According to DFT (PBE), K2LaLuS4 (#12) has a density ρ of 3.966 g cm⁻³, a mean nearest-neighbour distance of 2.867 Å, a cell length a of 14.91 Å, a b-axis length of 4.128 Å, a c lattice constant of 7.170 Å and a β angle of the conventional unit cell of 99.29 °. At the DFT (PBE) level, CdZn5O6 (#8) shows a density ρ of 5.694 g cm⁻³, a mean nearest-neighbour distance of 2.010 Å, a cell length a of 12.25 Å, a b-axis length of 3.325 Å, a c lattice constant of 7.922 Å and a β angle of the conventional unit cell of 104.7 °. At the DFT (PBE) level, AuCu3-type YTl3 (#221) shows a density ρ of 10.68 g cm⁻³, a mean nearest-neighbour distance of 3.379 Å, a cell length a of 4.779 Å and an average distance from the Y site to its 12 nearest neighbors of 3.379 Å. Measurements on YTl3 (Pm-3m) find a = 4.678 Å (experimental value quoted from Havinga et al. 1970). At the DFT (PBEsol) level, MgZnSc4Se8 (#216) (under biaxial strain of -2% in the (001) plane) shows a density ρ of 4.564 g cm⁻³, a mean nearest-neighbour distance of 2.533 Å, a shortest Zn–neighbor distance in the first coordination shell of 2.454 Å, a d_max from Zn to its first coordination shell of 2.454 Å and a perpendicular strain ε⊥ along the (001) normal of 2.500 %.